compound	space group	case	theory	volume [Å³ per atom]	lab value
B2C3Th3	No. 10	-1% uniaxial strain along [001]	r2SCAN	16.1	-
B20 CoSi	No. 198	-	PET-OMat-S (machine-learned potential)	10.9	-
cubic GaP	-	-	r2SCAN+D4	20.0	volume = 20.24 Å³/atom (diffraction)
Ga5InN8Sc2	No. 111	+2% uniaxial strain along [001]	GFN1-xTB (tight binding)	12.0	-
GeO6Zr2	No. 139	-	rigid-ion Morse (force field)	10.4	-
rocksalt PbTe	-	-	PBEsol	33.2	volume = 33.36 Å³/atom (120 K, diffraction)
Au3Ni3Sn2	No. 166	+2% biaxial strain in the (10-10) plane	r2SCAN	16.4	-
CaH4Rb2	No. 139	-1% biaxial strain in the (110) plane	WC	20.3	unstrained CaH4Rb2 (I4/mmm): volume = 21.57 Å³/atom (diffraction)